According to PBEsol, ScMoAs2 in P-6m2 (at 7.5 GPa) has an atomic volume of 17.1 Å3/atom.

According to rev-vdW-DF2, PtPdSe4 in P21/c (at 2 GPa) has an atomic volume of 20.2 Å3/atom.

According to PBEsol, vacancy-ordered double perovskite Rb₂PtCl₆ has an atomic volume of 26.8 Å3/atom. When it is measured, the volume is 26.81 Å³/atom (diffraction).

According to MACE-MPA-0 (machine-learned potential), SnSi2O6 in C2 (+2.4% biaxial strain in the (010) plane) has an atomic volume of 15.5 Å3/atom.